First-principles data

When Ti4SiN3 (P63/mmc) is calculated with r2SCAN+rVV10, the volume is 11 Å³ per atom. We ran DFT-r2SCAN on half-Heusler NiSbZr and found that its volume is 19 Å³ per atom. We ran DFT-r2SCAN on Er3Au4Al4 (Immm) and found that its volume is 20 Å³ per atom. We ran DFT-r2SCAN on tetragonal CaHN (I4mm) and found that its volume is 12 Å³ per atom. When tetragonal Cd₃O₅Si (P4/nmm) is calculated with r2SCAN+rVV10, the volume is 13 Å³ per atom. When Ho4Pd3AgAs4 (Pm) is calculated with DFT-r2SCAN, the volume is 19 Å³ per atom. When orthorhombic BaCu₃O₄ (Cmmm) is calculated with DFT-r2SCAN, the volume is 15 Å³ per atom. Experiment gives BaCu3O4 (Cmmm) a volume of 14.80 Å³/atom (diffraction). We ran DFT-r2SCAN on tetragonal OW₆₄ (I-4m2) (no spin) and found that its volume is 16 Å³ per atom. We ran DFT-r2SCAN on hexagonal ordered In₀.₇₅Ga₀.₂₅N (P6₃mc) and found that its volume is 14 Å³ per atom. We ran r2SCAN+rVV10 on monoclinic O₈Pb₂Ti₃ (C2/m) and found that its volume is 14 Å³ per atom. When orthorhombic perovskite LaO₃Sc is calculated with r2SCAN+rVV10, the volume is 13 Å³ per atom. In experiments on it, the volume is 13.31 Å³/atom (diffraction). When TiCo4Al3 (I4/mmm) is calculated with DFT-r2SCAN, the volume is 12 Å³ per atom.